When Cu2ZnSiTe4 (I-42m) is measured, the band gap is 1.47 eV (tetragonal). hybrid DFT (HSE06) predicts that stannite Cu₂ZnSiTe₄ has a theoretical direct band gap of 1.15 eV.

hybrid DFT (HSE06) gives potassium digermanate (space group No. 15) a theoretical direct band gap of 5.06 eV, a density ρ of 3.26 g/cm^3 and a decomposition energy ΔE_d (compound minus competing phases) of 9 meV atom⁻¹.

hybrid DFT (HSE06) predicts that pyrochlore lutetium titanate has a theoretical direct band gap of 4.39 eV and a theoretical energy gap including spin-orbit interaction of 4.34 eV.

hybrid DFT (HSE06) gives La2 O9 Si3 (space group No. 176) a theoretical direct band gap of 6.32 eV and a theoretical energy gap including spin-orbit interaction of 6.11 eV.

hybrid DFT (HSE06) gives dysprosium oxysulfide (space group No. 164) (remark: 4f levels left out) a theoretical direct band gap of 4.36 eV and a theoretical energy gap including spin-orbit interaction of 4.02 eV.

hybrid DFT (HSE06) predicts that SbAsTeSe2 (space group R3m) has a theoretical direct band gap of 0.48 eV and a theoretical energy gap including spin-orbit interaction of 0.32 eV.

Measurements on Bi2 O1 S2 (P4/nmm) find an optical gap of 0.99 eV (from a Tauc plot that assumes a direct transition, at an unstated temperature, by diffuse reflectance, on a powder). hybrid DFT (HSE06) gives Bi2 O1 S2 (space group No. 129) a theoretical direct band gap of 1.31 eV and a theoretical energy gap including spin-orbit interaction of 0.69 eV.

hybrid DFT (HSE06) predicts that Cd1 Cu1 F4 (space group No. 140) has a theoretical direct band gap of 5.49 eV.

r²SCAN+rVV10 predicts that Ba2 O6 Pb1 U1 (space group No. 148) has a theoretical direct band gap of 1.63 eV.

r²SCAN+rVV10 gives Hg1 Li2 Se4 Si1 (space group No. 121) a theoretical direct band gap of 1.76 eV and a theoretical energy gap including spin-orbit interaction of 1.64 eV.

DFT (r2SCAN) gives Mg2 N3 Nb1 (space group No. 15) a theoretical direct band gap of 1.89 eV.

hybrid DFT (HSE06) gives Au1 Cd2 Ga1 S2 Se2 (space group No. 8) a theoretical direct band gap of 0.68 eV and a theoretical energy gap including spin-orbit interaction of 0.66 eV.

hybrid DFT (HSE06) predicts that Rb3KCdCl6 (space group R-3c) has a theoretical direct band gap of 5.66 eV.

hybrid DFT (HSE06) gives As1 In4 P3 (space group No. 38) a theoretical direct band gap of 1.10 eV and a theoretical energy gap including spin-orbit interaction of 1.04 eV.

hybrid DFT (HSE06) gives As3 Ga3 In2 S3 (space group No. 25) a theoretical direct band gap of 1.63 eV, a theoretical energy gap including spin-orbit interaction of 1.60 eV, a density ρ of 4.55 g/cm^3 and a decomposition energy ΔE_d (compound minus competing phases) of 27 meV atom⁻¹.

hybrid DFT (HSE06) predicts that GdCuS2 (space group P21/c) has a theoretical direct band gap of 2.28 eV, a theoretical energy gap including spin-orbit interaction of 2.28 eV, a density ρ of 6.20 g/cm^3 and a decomposition energy ΔE_d (compound minus competing phases) of -14 meV atom⁻¹.

As measured, SrCeO3 (Pnma) has a density of 5.81 g/cm³ (orthorhombic perovskite, 298 K, theoretical density from lattice parameters, X-ray diffraction). hybrid DFT (HSE06) predicts that SrCeO3 (space group Pnma) has a theoretical direct band gap of 4.29 eV, a density ρ of 5.81 g/cm^3 and a decomposition energy ΔE_d (compound minus competing phases) of 15 meV atom⁻¹.

hybrid DFT (HSE06) gives Mo2 O11 Pb1 Se2 (space group No. 2) a theoretical direct band gap of 3.80 eV, a theoretical energy gap including spin-orbit interaction of 3.67 eV, a density ρ of 4.71 g/cm^3 and a decomposition energy ΔE_d (compound minus competing phases) of -11 meV atom⁻¹.

hybrid DFT (HSE06) gives Ge1 In1 S3 (space group No. 162) a theoretical direct band gap of 2.64 eV and a theoretical energy gap including spin-orbit interaction of 2.02 eV.

hybrid DFT (HSE06) predicts that Sr3AlAs3 (space group Cmce) has a theoretical direct band gap of 1.60 eV.

hybrid DFT (HSE06) gives BaGd2Se6 (space group Immm) a theoretical direct band gap of 1.03 eV.

hybrid DFT (HSE06) predicts that Ba1 F4 Pd1 (space group No. 140) has a theoretical direct band gap of 3.79 eV.

DFT (r2SCAN) predicts that Ba1 Mn2 P2 (space group No. 139) has a theoretical direct band gap of 0.59 eV.

r²SCANh predicts that In2 Mo1 O6 (space group No. 136) has a theoretical direct band gap of 2.18 eV and a density ρ of 6.39 g/cm^3.

hybrid DFT (HSE06) gives Ba1 Cd1 Se4 Si1 (space group No. 40) a theoretical direct band gap of 3.13 eV, a density ρ of 4.69 g/cm^3 and a decomposition energy ΔE_d (compound minus competing phases) of -13 meV atom⁻¹.

Measurements on Ga2 Ge1 N4 Zn1 (alloy, P63mc) find a band gap of 3.02 eV. hybrid DFT (HSE06) predicts that Ga2 Ge1 N4 Zn1 (space group No. 121) has a theoretical direct band gap of 3.00 eV, a theoretical energy gap including spin-orbit interaction of 3.00 eV, a density ρ of 6.10 g/cm^3 and a decomposition energy ΔE_d (compound minus competing phases) of 9 meV atom⁻¹.

HSE06+D3 predicts that As1 Sb1 Se3 (space group No. 14) has a theoretical direct band gap of 1.60 eV, a theoretical energy gap including spin-orbit interaction of 1.31 eV, a density ρ of 5.76 g/cm^3 and a decomposition energy ΔE_d (compound minus competing phases) of 23 meV atom⁻¹.

hybrid DFT (HSE06) gives Mg2 Nb2 O7 (space group No. 14) a theoretical direct band gap of 5.51 eV.

In experiments on Cu2HgGeTe4 (I-42m), the density is 6.783 g/cm³ (stannite, 300 K, X-ray). hybrid DFT (HSE06) predicts that stannite-type Cu₂HgGeTe₄ has a theoretical direct band gap of 0.42 eV, a theoretical energy gap including spin-orbit interaction of 0.18 eV, a density ρ of 6.56 g/cm^3 and a decomposition energy ΔE_d (compound minus competing phases) of -13 meV atom⁻¹.

Experimentally, Cu2HgSiS4 (Pmn21) has a density of 5.218 g/cm³ (wurtz-stannite, 300 K, X-ray). r²SCANh gives Cu2HgSiS4 (space group Pmn21) a theoretical direct band gap of 1.45 eV, a theoretical energy gap including spin-orbit interaction of 1.45 eV, a density ρ of 5.23 g/cm^3 and a decomposition energy ΔE_d (compound minus competing phases) of -23 meV atom⁻¹.

DFT (r2SCAN) gives CaGeO3 (space group I41/a) a theoretical direct band gap of 3.51 eV.

hybrid DFT (HSE06) gives Fe1 Ta1 Te3 (space group No. 11) a theoretical direct band gap of 0.47 eV.